At the HSE06@PBE level, InAl5As6 [P3m1] shows a calculated smallest valence-to-conduction band gap at the same k-point of 1.832 eV.

At the HSE06@PBE level, tetragonal cadmium tin oxide CdSnO2 [P4mm, #99] shows a calculated smallest valence-to-conduction band gap at the same k-point of 1.469 eV.

According to LAK, Ti2SiGeO8 [Imm2] (on the lattice of Sn2SiGeO8) has a calculated smallest valence-to-conduction band gap at the same k-point of 1.851 eV.

According to PBE0@PBE, hexagonal yttrium indium gallium oxide Y2InGaO6 [P-6m2, #187] (ε_[11-20] = +1%, uniaxial) has a calculated smallest valence-to-conduction band gap at the same k-point of 4.974 eV.

At the hybrid DFT (HSE06) level, rhombohedral lead titanium tin oxide Pb2TiSnO6 [R3m, #160] shows a calculated smallest valence-to-conduction band gap at the same k-point of 4.057 eV.

According to HSE06@PBE, rhombohedral lithium antimonate [R-3, #148] (in the unit cell of LiBiO3) has a calculated smallest valence-to-conduction band gap at the same k-point of 3.952 eV.

According to GW (G0W0 from PBE), cubic perovskite cesium calcium fluoride [Pm-3m, #221] has a calculated smallest valence-to-conduction band gap at the same k-point of 10.21 eV.

According to hybrid DFT (HSE06), trigonal tin platinum sulfide SnPt2S6 [P-3m1, #164] has a calculated smallest valence-to-conduction band gap at the same k-point of 1.702 eV.

According to DFT (PBE), diamond (carbon) has a calculated smallest valence-to-conduction band gap at the same k-point of 5.576 eV. When it is measured, the smallest direct gap is 7.02 eV (diamond, single crystal, 295 K, type IIb, optical).

At the DFT (PBE) level, rhombohedral lead cadmium selenide PbCdSe2 [R-3m, #166] shows a calculated smallest valence-to-conduction band gap at the same k-point of 0.612 eV.

According to hybrid DFT (HSE06), monoclinic Ag1 Bi2 Br1 S3 [P21/m, #11] (ε_[100] = -2.4%, uniaxial) has a calculated smallest valence-to-conduction band gap at the same k-point of 1.941 eV.

According to DFT (PBE), SnSi3C4 [P-43m] (at 4 GPa) has a calculated smallest valence-to-conduction band gap at the same k-point of 1.842 eV.

At the GW (G0W0 from PBE) level, trigonal C2 Pb1 Si1 [P3m1, #156] (under biaxial strain of -0.5% in the (10-10) plane) shows a calculated smallest valence-to-conduction band gap at the same k-point of 1.184 eV.

According to mBJ, MgZnO2 [P3m1] (+2% biaxial strain in the (0001) plane) has a calculated smallest valence-to-conduction band gap at the same k-point of 3.259 eV. When MgZnO2 (alloy, P63mc) is measured, the band gap is 4.5 eV (film).

At the PBE0@PBE level, tetragonal sodium tantalum niobium oxide Na2TaNbO6 [P4/mmm, #123] (under biaxial strain of -4.5% in the (001) plane) shows a calculated smallest valence-to-conduction band gap at the same k-point of 4.811 eV.

According to PBE0@PBE, a 2D sheet of Bi1 Ga1 Se1 Te2 (in the unit cell of BiSbSeTe2) has a calculated smallest valence-to-conduction band gap at the same k-point of 2.426 eV.